Calculated properties

| Compound | Space group | Case | Method | Remark | Result | experimental value |
|---|---|---|---|---|---|---|
| orthorhombic SnSi3O8 | Cmmm | uniaxially strained by -0.8% along [001] | LDA | - | volume 8.7 Å³/atom | - |
| tetragonal Sr2TiRuO6 | P4/mmm | at p = 4.5 GPa | HSE06 | - | largest spin moment on one atom 1.432 μB | - |
| cubic TiO2 | Fd-3m | (110)-plane biaxial strain: -2.25% | PET-OMAD-S (machine-learned potential) | - | volume 23.7 Å³/atom | unstrained TiO2 (P42/mnm): volume = 10.39 Å³/atom (diffraction) |
| orthorhombic AuHgPb8 | C222 | - | SevenNet-l3i5 (machine-learned potential) | without LO-TO splitting | highest zone-center phonon 84 cm-1 | - |
| orthorhombic MgY2NiLi | Cmmm | - | revPBE | - | volume 23.8 Å³/atom | - |
| cubic Si | Pm-3m | - | LDA | - | volume 15.7 Å³/atom | Si (Fd-3m): volume = 20.02 Å³/atom (diffraction) |
| rhombohedral GdGa2AlO6 | R3 | uniaxially strained by -0.75% along [0001] | PBEsol | - | mean transverse strain 0.154 % | - |
| ScSn2NbO6 | Amm2 | - | r2SCAN0 | - | calculated band gap 4.24 eV | - |